Computed values

[vdW-DF-cx] Fe2CdO4 (Imma, #74): magnetization M = 0.0 μ_B/atom
[PET-OMat-S (machine-learned potential)] FeLa2MgO6 (C2/m, #12): Hill-averaged shear modulus G_H = 62.01 GPa, Hill-averaged Young's modulus = 157.7 GPa, Voigt-Reuss-Hill Poisson ratio ν_VRH = 0.272, polycrystalline longitudinal sound velocity = 5.686 km/s, transverse sound velocity v_t of the polycrystalline aggregate = 3.184 km/s, Θ_D (elastic) = 456.8 K
[SevenNet-l3i5 (machine-learned potential)] Fe4CoTl5 (P4/mmm): bulk modulus B = 120 GPa
[PBEsol] ordered Ga0.5Al0.5P0.5As0.5 (P3m1, #156) (remark: doubtful): one-third of the trace of the high-frequency dielectric tensor = 10.49, n_avg (long-wavelength limit, mean over directions) = 3.239
[HSE06] Sc2SbSe (Pmmn): calculated band gap E_g = 0.0 eV
[PET-OMat-S (machine-learned potential)] Cu5Ag4Co (P3m1, #156): elastic constant C44 = 27.04 GPa, Voigt-Reuss-Hill Poisson ratio ν_VRH = 0.370, polycrystalline longitudinal sound velocity = 4.147 km/s, transverse sound velocity v_t of the polycrystalline aggregate = 1.882 km/s, Θ_D (elastic) = 260.2 K
[PET-MAD-S 1.6+D3(BJ) (machine-learned potential)] CO2-III (Cmce, #64), +1.5% biaxial strain in the (010) plane (remark: without LO-TO splitting): highest Γ-point phonon frequency = 2304 1/cm; vs expt.: CO2 (alpha-CO2 (cubic), Pa-3): highest zone-centre phonon = 2344 cm⁻¹ (film, 65 K, infrared transmission spectroscopy)
[GAM] ordered SnS0.2Se0.6Te0.2 (I4mm, #107), at 0.5 GPa: calculated band gap E_g = 0.6 eV
[LDA] Cu3Ta2 (I4/mmm, #139): electronic DOS in a window of about ±0.2 eV centered on the Fermi energy = 0.812 states/eV per atom
[HSE06] Ti3Zr3CN2 (P31m, #157): electronic DOS in a window of about ±0.2 eV centered on the Fermi energy = 0.422 states/eV per atom, spin polarization near E_F = 11.79 %, largest local spin magnetic moment μ_spin = 0.242 μB
[r2SCAN] CeCo3B2 (P6/mmm), +1% biaxial strain in the (0001) plane: lattice strain perpendicular to the (0001) planes = -1.149 %
[r2SCAN] L12 Fe3Pt (Pm-3m), spins parallel: magnetization M = 2.3 μ_B/atom; vs expt.: Fe3Pt (Cu3Au (L1_2) type, ordered, Pm-3m): saturation moment per atom = 2.2 μB (extrapolated to 0 K, magnetization)
[HSE06] Cd5ZnS2Te4 (Cm), +3% biaxial strain in the (001) plane: calculated band gap E_g = 1.2 eV
[optB88-vdW] Ga4CuIr3La2 (P-4m2, #115), -2% biaxial strain in the (110) plane: electronic DOS in a window of about ±0.2 eV centered on the Fermi energy = 0.722 states/eV per atom
[HISS] C4H12Br4CuN2 (C2/c, #15), at 6 GPa: magnetization M = 0.0 μ_B/atom
[HSE06+D3] CBr3F (Pnma), at 6 GPa: calculated band gap E_g = 4.7 eV